Simulation summary

1. AlWMo (Imm2), at 4 GPa: PET-OMat-S (machine-learned potential) V/N 15.4 Å3/atom
2. ZrTiO4 (Pmn21): rigid-ion Morse (force field) V/N 11.6 Å3/atom
3. iron trigallide (FeGa3) (P4_2/mnm, tetragonal): PET-OMAD-S+D3(BJ) (machine-learned potential) V/N 14.9 Å3/atom [experiment: volume = 16.07 Å³/atom (diffraction)]
4. Sc2Li2Sn (P4/mbm, tetragonal): PBE V/N 20.2 Å3/atom
5. monoclinic triiron tetraselenide (C2/m, monoclinic), spins alternating (010) planes: PBE V/N 16.5 Å3/atom [experiment: Fe3Se4 (C2/m): volume = 17.70 Å³/atom (diffraction)]
6. In5Sb4Bi (R3m, rhombohedral): PBEsol V/N 35.3 Å3/atom
7. ReMo3Se8 (Imm2, orthorhombic): rev-vdW-DF2 V/N 20.4 Å3/atom
8. alpha-cristobalite-like carbon dioxide: PET-OMAD-S+D3(BJ) (machine-learned potential) V/N 7.4 Å3/atom [experiment: CO2 (Pa-3): volume = 14.82 Å³/atom (150 K, diffraction)]
9. TaWNi6 (P-6m2, hexagonal), -0.8% biaxial strain in the (0001) plane: PET-OMat-S (machine-learned potential) V/N 11.9 Å3/atom
10. TiNbN2 (P4/mmm, tetragonal), -0.8% uniaxial strain along [001]: SCAN V/N 10.1 Å3/atom
11. SnB2CGe (Ima2, orthorhombic), at 9 GPa: vdW-DF-cx V/N 13.2 Å3/atom
12. CsCl-type SiRu (Pm-3m): rSCAN V/N 12.5 Å3/atom